Calculations on ordered AlP<sub>0.25</sub>As<sub>0.75</sub> [Pmm2] (biaxially strained by +2.25% in the (001) plane, cell otherwise fixed) with r2SCAN+D3(BJ) (remark: doubtful) yield an average electron effective mass of 0.34 m_0. Calculations on SiGe [Pmma] (+1.2% biaxial strain in the (100) plane) with Tersoff (force field) yield an elastic strain energy of 3.476 meV per atom and a half-trace of the in-plane stress tensor (compression negative) of 2.140 GPa. With PBE+D3(BJ), we obtain for TiPI [P3m1] a compression modulus of 37 GPa. With PBEsol, we obtain for PtNi intermetallic [P-6m2] a volume of 13.1 Å3/atom. Calculations on InGaPAs [P-4m2] (+0.75% biaxial strain in the (001) plane) with LDA yield a direction-averaged hole mass m<sub>h</sub> (harmonic mean) of 0.064 m_0, an elastic strain energy of 0.858 meV per atom and a half-trace of the in-plane stress tensor (compression negative) of 0.776 GPa. Calculations on the indium gallium phosphide In<sub>2</sub>GaP<sub>3</sub> [P3m1] (shear strain of +2.4% between the [1-100] and [11-20] directions) with PBEsol yield a computed minimum direct band gap of 0.458 eV. With r2SCAN, we obtain for the hafnium tin oxide Hf<sub>3</sub>SnO<sub>8</sub> [P-4m2] (external pressure of 2 GPa) an average electron effective mass of 0.47 m_0. Calculations on zinc-blende GeC ((110) biaxial strain, ε = -2.25%) with GW (G0W0@PBEsol) yield a computed minimum direct band gap of 4.595 eV. With PBEsol, we obtain for the vanadium niobium oxide VNbO<sub>4</sub> [P-4m2] a lowest optical phonon frequency at Γ (imaginary shown as negative) of -150.5 1/cm. Calculations on Li2CaSiO4 [I-42m] (at 7.5 GPa) with PBEsol yield a lattice parameter a of 4.959 Å, a lattice constant c of 6.176 Å, a mass density of 3.193 g cm⁻³, an average nearest-neighbour interatomic distance of 1.791 Å, a distance from oxygen to the closest atom in its first coordination shell of 1.637 Å and a longest O bond length in the first coordination shell of 1.637 Å. Experiment gives Li2CaSiO4 (I-42m) at ambient pressure a = 5.047, c = 6.486 Å (diffraction). Calculations on B<sub>3</sub>Al<sub>2</sub>As<sub>5</sub> [C2] with HSE06@PBE yield a computed minimum direct band gap of 2.312 eV. Calculations on CsCl-type YRh with PBE (remark: without LO-TO splitting) yield a maximum zone-center phonon frequency (no LO-TO splitting) of 138 1/cm.